DFT results

Formula, Symmetry, Case, Method, Volume [Å³ per atom], lab value
LuBiO3, R-3, at 2 GPa, GGA-PBEsol, 14.4, -
cubic Cu₂TaTi, Fm-3m, -, GGA-PBEsol, 14.2, -
tetragonal HfMo₅, P4/mmm, -, r²SCAN-L, 16.6, -
trigonal Au₂CuPt₃, P-3m1, [1-100] axis strained uniaxially by -0.5%, EAM (force field), 15.0, -
rhombohedral Se₂Te, R-3m, [1-100] axis strained uniaxially by +1.5%, HSE06+D3, 28.4, -
tetragonal ordered Ga₀.₈Al₀.₂N, I-4m2, P = 4 GPa, PET-OMat-S+D3(BJ) (machine-learned potential), 11.1, -
L10 InMg, -, -, r²SCAN, 22.7, volume 23.03 Å³/atom (diffraction)
orthorhombic Mo₂NbSe₈W, Pmm2, -, HSE06+D3(BJ), 19.2, -
monoclinic BiIr₂P₂Sb, P2₁, -, BEEF-vdW, 19.9, -
trigonal CSiSn₂, P3m1, [0001] axis strained uniaxially by +1%, r²SCAN, 21.6, -
hexagonal CuSnY, P6₃mc, -, AM05, 20.8, -
orthorhombic ClGaO, Pmmn, -, r²SCAN+D3(BJ), 15.9, -
tetragonal HfN₂Zn, I4₁/amd, -, r²SCAN, 11.3, -
Ta4Mo3, P6/mmm, -, HSE, 17.3, -
Mg2Zn3S4Te, R3m, +0.75% biaxial strain in the (0001) plane, SevenNet-0 (machine-learned potential), 23.4, -
triclinic Ag₂GaSScSe₃, P1, -, DFT-LDA, 23.8, -